Calculated properties

| crystal | space group | system | functional | remark | result | observed |
|---|---|---|---|---|---|---|
| tetragonal LiBeAs | P4/nmm | [100] axis strained uniaxially by -2% | WC | - | harmonic mean of the directional hole effective masses 0.278 mₑ; E(ε) − E(0) 3.202 meV/atom; uniaxial tensile stress (negative in compression) -3.683 GPa | - |
| tetragonal Ca2TiSnO6 | P4/mmm | fixed Pb2TiSnO6 cell | r²SCAN | doubtful | average electron effective mass 0.73 mₑ | - |
| orthorhombic Mg10AlAs | Amm2 | [010] axis strained uniaxially by -2.4% | GGA-PBEsol | - | volume per atom 20.9 Å3/atom | - |
| trigonal AlBN2 | P3m1 | -2.4% (0001) biaxial strain, out-of-plane dimension fixed | GGA-PBEsol | - | min. optical phonon freq. at Γ (imag. as negative) 298.0 1/cm; ⟨ε∞⟩ 4.930 | - |
| hexagonal tin disulfide | P6_3/mmc | - | PBE+D3(BJ) | - | energy relative to the 1T phase 277.5 meV/atom | - |
| Ga5Al3Sb3As5 | P3m1 | - | PET-OMAD-S (machine-learned potential) | - | elastic modulus C44 26.96 GPa | - |
| hcp Ru | P63/mmc | - | GGA-PBEsol | - | average DOS within approximately ±0.2 eV of the Fermi level 0.790 states/eV per atom; Fermi-surface average of vF 6.608 10⁵ m/s | - |
| trigonal Ta5MoN6 | P-31m | - | SevenNet-l3i5 (machine-learned potential) | - | volume per atom 10.8 Å3/atom | - |
| orthorhombic CoPt2Ni | Pmm2 | - | r²SCAN | - | average DOS within approximately ±0.2 eV of the Fermi level 0.912 states/eV per atom; Fermi-surface average of vF 3.426 10⁵ m/s; spin polarization around the Fermi energy -67.99 %; largest on-site spin moment 2.154 Bohr magnetons | - |
| Ga3PAs2 | Cm | - | GGA-PBEsol | - | volume per atom 21.8 Å3/atom | - |
| hexagonal YNbAs2Cl2 | P-6m2 | fixed BiNbAs2Cl2 cell | DFT-LDA | - | average DOS within approximately ±0.2 eV of the Fermi level 0.741 states/eV per atom | - |
| orthorhombic Ag5InSnSb | Pmm2 | (001) in-plane biaxial strain of -3% | DFT-LDA | - | average DOS within approximately ±0.2 eV of the Fermi level 0.293 states/eV per atom; E(ε) − E(0) 5.124 meV/atom; average in-plane stress (tensile positive) -1.256 GPa | - |
| orthorhombic FeNiBi2 | Cmmm | [100] axis strained uniaxially by +1.2% | GGA-PBEsol | - | d_max from Ni to its first coordination shell 2.789 Å; avg. transverse strain εT -0.427 % | - |
| SbNbSe4 | - | nanosheet, in-plane εxx = εyy = +0.75% | RPBE | - | calculated VBM–CBM gap 0.00 eV | - |
| trigonal Sn3SSe2 | P-3m1 | under 4.5 GPa pressure | GGA-PBEsol | without LO-TO splitting | highest-frequency Γ mode without LO–TO splitting 218 1/cm | - |
| monoclinic KSc2AgO4 | C2/m | - | GGA-PBEsol | - | minimum first-shell distance around Ag 2.248 Å; d_max from Ag to its first coordination shell 2.248 Å | - |
| cubic Mg2ZrTiO6 | Fm-3m | - | AM05 | doubtful | harmonic mean of the directional hole effective masses 1.494 mₑ | - |
| cubic Pb2TiZrO6 | Fm-3m | - | GGA-PBEsol | doubtful: it includes the strain energy of another functional's geometry | E_f -2.45 eV per atom | - |
| gray selenium | - | [11-20] axis strained uniaxially by -0.75% | r²SCAN+D3(BJ) | doubtful | harmonic mean of the directional hole effective masses 0.385 mₑ | unstrained Se (trigonal, P3121): hole mass 1.4 m_e (density-of-states) |
| Zn2GaIn3O8 | R-3m | - | r²SCAN | - | calculated minimum direct energy gap 2.058 eV | - |
| monoclinic NbWS4 | Cm | - | PBE+D3(BJ) | - | volume per atom 17.7 Å3/atom | - |
| Li3As | Fm-3m | - | PET-OMat-S (machine-learned potential) | without LO-TO splitting | highest-frequency Γ mode without LO–TO splitting 377 1/cm | - |
| NaSbF6 | Fm-3m | - | GGA-PBE | - | modulus of rigidity (Hill average) 8.48 GPa; E_VRH 22.84 GPa; elastic modulus C11 62.59 GPa; elastic modulus C12 5.79 GPa; elastic modulus C44 2.58 GPa | - |
| 2H-cuprous aluminate | P6_3/mmc | - | PET-MAD-S 1.6 (machine-learned potential) | - | modulus of rigidity (Hill average) 93.02 GPa; E_VRH 237.8 GPa; elastic modulus C11 307.9 GPa; elastic modulus C12 77.76 GPa; elastic modulus C13 78.52 GPa; elastic modulus C33 581.2 GPa | - |
| orthorhombic HfZrTi2O8 | Cmm2 | uniaxially strained by +1% along [100], zero transverse strain | r²SCAN | doubtful | average electron effective mass 3.36 mₑ | - |
| orthorhombic ZrPdSi2 | Pmn2_1 | - | PET-OMat-S (machine-learned potential) | - | bulk modulus B0 144 GPa | - |
| trigonal HgZn2SeTe2 | P3m1 | -3.6% (0001) biaxial strain, out-of-plane dimension fixed | PBEsol0 | - | calculated minimum direct energy gap 0.471 eV | - |
| cubic Cd3PbSe4 | Pm-3m | - | GGA-PBE | - | crystal density 7.066 g/cm^3; mean nearest-neighbour distance 2.935 Å; lattice parameter a 5.869 Å; mean distance between the lead site and the 6 closest atoms 2.935 Å | - |
| tetragonal WTa3 | P4/mmm | - | GGA-PBE | doubtful | Fermi-surface average of vF 5.681 10⁵ m/s | - |
| orthorhombic ordered Cd0.1Zn0.9 | Amm2 | +1.5% (001) biaxial strain, out-of-plane dimension fixed | r²SCAN | - | average in-plane stress (tensile positive) 2.794 GPa | - |
| orthorhombic AuTe2I | Pmma | (010) in-plane biaxial strain of +3% | GGA-PBEsol | - | volume per atom 31.2 Å3/atom | unstrained AuTe2I (Pmma): volume 30.24 Å³/atom (diffraction) |
| orthorhombic Sr2Zr2O3S3 | Pmmm | - | WC | doubtful: it includes the strain energy of another functional's geometry | E_f -2.39 eV per atom | - |